PET-OMAD-S (machine-learned potential) run on Co3NiSi8 (space group R-3m), -1% uniaxial strain along [1-100] finished: average volume per atom = 12.5 Å3/atom
PET-OMat-S (machine-learned potential) run on HfZrSe4 (space group Cmmm) finished: average volume per atom = 26.7 Å3/atom
PET-OMAD-S (machine-learned potential) run on GaAuLi₂ (space group F4̄3m, No. 216), at 5 GPa finished: average volume per atom = 13.5 Å3/atom [experiment: GaAuLi2 (F-43m) at ambient pressure: volume 14.81 Å³/atom (diffraction)]
PET-OMat-S (machine-learned potential) run on ScYN₂ (space group R3̄m, No. 166) finished: average volume per atom = 13.1 Å3/atom
PBE run on Mn₂₀W₃C₆ (space group Fm3̄m, No. 225) finished: average volume per atom = 10.0 Å3/atom
PBE run on alpha-NaS, -2% uniaxial strain along [1-100] finished: average volume per atom = 22.6 Å3/atom [experiment: unstrained NaS (R-3m): volume 26.23 Å³/atom (diffraction)]
GFN1-xTB (tight binding) run on ordered Ge₀.₂₅Si₀.₇₅C (space group Cm, No. 8) finished: average volume per atom = 11.5 Å3/atom
PET-OMAD-S+D3(BJ) (machine-learned potential) run on double perovskite InNaCs₂Cl₆, +1.6% biaxial strain in the (001) plane finished: average volume per atom = 28.2 Å3/atom
rSCAN run on AlB2-type ZrB₂ (space group P6/mmm, No. 191) finished: average volume per atom = 10.2 Å3/atom [experiment: volume 10.18 Å³/atom (diffraction)]
PET-OMAD-S (machine-learned potential) run on ordered In₀.₅Ga₀.₅N (space group P3m1, No. 156), at 9 GPa finished: average volume per atom = 12.7 Å3/atom
PBE run on HgAg₅ (space group P3m1, No. 156) finished: average volume per atom = 18.8 Å3/atom
PBE run on wurtzite GaP finished: average volume per atom = 20.9 Å3/atom [experiment: GaP (F-43m): volume 20.24 Å³/atom (diffraction)]
SevenNet-0 (machine-learned potential) run on ordered ZnS₀.₅Se₀.₅ (space group R3̄m, No. 166) finished: average volume per atom = 18.0 Å3/atom
r2SCAN run on ordered Sn₀.₇₅Si₀.₂₅ (space group P4̄m2, No. 115), +0.8% uniaxial strain along [110] finished: average volume per atom = 31.2 Å3/atom
LDA run on bcc Ta finished: average volume per atom = 17.1 Å3/atom [experiment: volume 18.06 Å³/atom (diffraction)]
r2SCAN run on ZrTi2 (space group P6/mmm), +1% biaxial strain in the (0001) plane finished: average volume per atom = 19.6 Å3/atom
rigid-ion Morse (force field) run on Ti₃SrBa₂O₉ (space group Pmm2, No. 25), -1% uniaxial strain along [100] (remark: doubtful) finished: average volume per atom = 12.5 Å3/atom
PBEsol run on B2 MnPd (space group Pm-3m) (remark: not the ground state) finished: average volume per atom = 14.5 Å3/atom [experiment: volume 15.63 Å³/atom (diffraction)]
PBEsol run on V₃Hf₃C₄ (space group P3m1, No. 156) finished: average volume per atom = 12.5 Å3/atom
rev-vdW-DF2 run on AlB₂N₃ (space group P3m1, No. 156), at 4 GPa finished: average volume per atom = 7.9 Å3/atom
Stillinger-Weber (force field) run on CdZn4S4Se (space group R3m) finished: average volume per atom = 21.2 Å3/atom
PBE run on HfTaNbTiO8 (space group Cmm2) finished: average volume per atom = 12.0 Å3/atom
PET-MAD-S 1.6 (machine-learned potential) run on HgNaH₃ (space group Pm3̄m, No. 221) finished: average volume per atom = 12.4 Å3/atom
revTPSS run on AlGaInP₃ (space group P3m1, No. 156) finished: average volume per atom = 22.2 Å3/atom